Computed values

cubic iridium triantimonide (IrSb3) (Im-3), -0.8% uniaxial deformation along [111] by PBE0@PBE (remark: doubtful: the smearing may have much effect on the result) -> calculated band gap 1.1 eV
trigonal MgCdZn2S4 (P3m1) by HSE06 -> calculated band gap 2.7 eV
Ag3BO3 (R-3c) by HSEsol -> calculated band gap 2.2 eV
Y2NP (R-3m), +1.6% uniaxial strain along [1-100], other dimensions held by LDA -> calculated band gap 0.0 eV
monoclinic W4S7Se (Pm), -1% uniaxial deformation along [010] by PBE0@PBE -> calculated band gap 2.0 eV
tetragonal silver telluride (Ag2Te) (I4/mmm) by LDA (remark: doubtful: it relaxed to a cell whose proportions differ from the given one's by over 8%) -> calculated band gap 0.0 eV; vs experimental value: Ag2Te (P21/c): band gap 0.06 eV (bulk)
ScNbO4 (P-4m2) by GW (G₀W₀@PBE) -> calculated band gap 2.9 eV; vs experimental value: ScNbO4 (P2/c): optical gap 4.8 eV (from a fit with excitons, not a Tauc plot, at room temperature, by diffuse reflectance, on a powder)
Li2TaNbO6 (R3), +0.8% uniaxial strain along [0001] by PBE -> calculated band gap 3.5 eV
Ti2CS2 (I4/mmm) by optB88-vdW -> calculated band gap 0.0 eV
trigonal HfZrS3Se (P3m1), +1% uniaxial deformation along [0001] by GW (G₀W₀@PBE) -> calculated band gap 1.1 eV
monoclinic AlB7N8 (Cm) by r2SCAN+D3(BJ) -> calculated band gap 2.2 eV
anatase TiO2 (I41/amd), at 3 GPa by HSE03 -> calculated band gap 3.3 eV; vs experimental value: TiO2 (anatase, I41/amd) at ambient pressure: band gap 3.2 eV
triclinic CuMnO2 (P-1), at 10 gigapascals by HSE06 -> calculated band gap 2.1 eV
rhombohedral ScIn2AlO6 (R3), R3 configuration, 46% heteroatomic pairs by PBEsol -> calculated band gap 2.6 eV
orthorhombic CoNi2Si6 (Immm) by rSCAN -> calculated band gap 0.0 eV
InAlP2 (P-4m2), +1% uniaxial strain along [001] by PBEsol -> calculated band gap 1.5 eV; vs experimental value: Al0.5In0.5P (alloy, F-43m): smallest direct gap 2.61 eV (film, 6e+17 carriers per cm³, p-type cladding layer in laser structure, photoreflectance)